{"compound": "Au₃Mn₂Ni₃", "space_group": "Pmmm", "method": "DFT-r2SCAN", "net spin moment [μ_B/atom]": 1.23}
{"compound": "Co₂InLu", "space_group": "Pmma", "method": "PBEsol+DMFT", "largest persistent d-electron local moment in the paramagnet [μ_B]": 0.910, "maximum instantaneous local moment of a d shell [μ_B]": 1.620, "mass enhancement m*/m": 2.422}
{"compound": "xenotime ErO₄P", "method": "OFR2", "largest atomic spin magnetic moment [μ_B]": 2.863}
{"compound": "Co₃Ta", "space_group": "P6₃/mmc", "method": "DFT-r2SCAN", "DOS within ~0.2 eV of EF [states/eV per atom]": 0.772}
{"compound": "Cu₄In₂Sn", "space_group": "R3̄m", "system": "12 GPa", "method": "DFT-r2SCAN", "V/N [A^3/atom]": 15.5}
{"compound": "AgAsSr", "space_group": "Immm", "method": "DFT-PBEsol", "modulus of rigidity (Hill average) [GPa]": 30.81, "Hill-averaged Young's modulus [GPa]": 77.67, "relative total energy (P6̄m2 phase taken as zero) [meV atom⁻¹]": 91.70, "Poisson's ratio from the Hill-averaged bulk and shear moduli": 0.261, "aggregate compressional wave velocity VP [km s⁻¹]": 3.939, "polycrystalline transverse sound velocity [km s⁻¹]": 2.241}
{"compound": "InNiSr", "space_group": "Pnma", "method": "DFT-PBEsol", "bulk modulus K [GPa]": 56}
{"compound": "AlFeGe", "space_group": "P4₂/mmc", "method": "AM05", "remark": "doubtful: it includes the strain energy of another functional's geometry", "E_f [eV atom⁻¹]": -0.22}
{"compound": "IrCu", "space_group": "I41/amd", "method": "HISS", "theoretical electronic band gap [eV]": 0.00}
{"compound": "GeSiTi₂", "space_group": "C2/m", "system": "+0.5% isotropic strain within the (100) plane", "method": "DFT-r2SCAN", "cell parameter a [Å]": 8.398, "cell parameter along the b axis [Å]": 3.667, "unit-cell parameter c [Å]": 8.963, "density [g/cm³]": 5.313, "mean nearest-neighbour (NN) spacing [Å]": 2.617, "min. Ge–1NN distance [Å]": 2.624}
{"compound": "Ag₃Ca₄Ge", "space_group": "R3̄m", "system": "[112̄0] axis strained uniaxially by +1.6%", "method": "DFT-r2SCAN", "DOS within ~0.2 eV of EF [states/eV per atom]": 0.421, "E_strain [meV atom⁻¹]": 1.130, "uniaxial stress (tension positive) [GPa]": 1.022}
{"compound": "MgPd₅Sn", "space_group": "P4/mmm", "method": "PET-OMat-S (machine-learned potential)", "E_f [eV atom⁻¹]": -0.48}
{"compound": "B2 InPd", "method": "vdW-DF-cx", "V/N [A^3/atom]": 17.5}
{"compound": "Hf₄S₉SeSn", "space_group": "P3m1", "method": "vdW-DF", "theoretical electronic band gap [eV]": 0.59}
{"compound": "FK₂N₂", "space_group": "C2/m", "method": "DFT-PBEsol", "DOS within ~0.2 eV of EF [states/eV per atom]": 0.455}
{"compound": "Ag2CuPS4", "space_group": "Aem2", "method": "DFT-PBEsol", "E_f [eV atom⁻¹]": -0.24}
{"compound": "Mo6InSi", "space_group": "P4/mmm", "method": "PET-OMAD-S (machine-learned potential)", "bulk modulus K [GPa]": 221}
{"compound": "Cd₃Hf₅", "space_group": "P4/mmm", "method": "PET-OMat-S (machine-learned potential)", "frequency of the lowest Γ-point optical mode (negative values denote imaginary frequencies) [cm-1]": 38.23}
{"compound": "Co₃Mn₂Ni₂Pt", "space_group": "Pmm2", "method": "DFT-PBEsol", "bulk modulus K [GPa]": 237}
{"compound": "BCMg₄", "space_group": "P3m1", "method": "DFT-PBEsol", "V/N [A^3/atom]": 14.7}
{"compound": "Cu₄FeNi₄", "space_group": "I4/mmm", "method": "PET-OMat-S (machine-learned potential)", "bulk modulus K [GPa]": 173}
{"compound": "LuNi₃Si₂", "space_group": "P6/mmm", "method": "DFT-PBEsol", "V/N [A^3/atom]": 13.3}
{"compound": "Ni₃Ti", "space_group": "Pmmn", "system": "5 GPa", "method": "DFT-r2SCAN", "remark": "doubtful: the average over energy may be far from the value at the Fermi level itself, and can even change the other way", "DOS within ~0.2 eV of EF [states/eV per atom]": 0.447}
{"compound": "Rh₄SbZn₃", "space_group": "I4/mmm", "method": "optB88-vdW", "DOS within ~0.2 eV of EF [states/eV per atom]": 0.221}
{"compound": "Os2Fe4GaSn", "space_group": "Amm2", "method": "DFT-PBEsol", "E_f [eV atom⁻¹]": 0.14}
{"compound": "Heusler NbCo2Al", "space_group": "Fm-3m", "system": "-1.5% uniaxial strain along [001], other dimensions held", "method": "vdW-DF2", "DOS within ~0.2 eV of EF [states/eV per atom]": 0.300, "mean magnitude of the group velocity on the Fermi surface [10⁵ m/s]": 3.453, "spin polarization around the Fermi energy [%]": 84.34, "largest atomic spin magnetic moment [μ_B]": 1.011, "E_strain [meV atom⁻¹]": 2.677, "uniaxial stress (tension positive) [GPa]": -3.960, "measured": "unstrained NbCo2Al (Fm-3m): ordered moment 0.67 μB (for Co)"}
{"compound": "O₂Se", "space_group": "P1", "method": "MACE-MPA-0+D3(BJ) (machine-learned potential)", "modulus of rigidity (Hill average) [GPa]": 11.16, "Hill-averaged Young's modulus [GPa]": 28.44, "Poisson's ratio from the Hill-averaged bulk and shear moduli": 0.274}
{"compound": "Pb₃SSeTe", "space_group": "Imm2", "method": "r2SCANh", "theoretical electronic band gap [eV]": 0.93}
{"compound": "Ba₂IrO₆", "space_group": "Fm3̄m", "method": "DFT-r2SCAN", "DOS within ~0.2 eV of EF [states/eV per atom]": 0.642}
{"compound": "PdPtTa₆", "space_group": "Pm3̄", "system": "[111] axis strained uniaxially by +0.8%", "method": "SevenNet-0 (machine-learned potential)", "E_strain [meV atom⁻¹]": 0.204, "uniaxial stress (tension positive) [GPa]": 0.477}
{"compound": "Co₈MoNb₂W", "space_group": "P3m1", "method": "HSE12", "theoretical electronic band gap [eV]": 0.00}
{"compound": "AlB2-type B₂Hf", "space_group": "P6/mmm", "system": "[0001] axis strained uniaxially by +3%", "method": "DFT-r2SCAN", "V/N [A^3/atom]": 10.1, "measured": "unstrained B2Hf (P6/mmm): volume 9.90 Å³/atom (diffraction)"}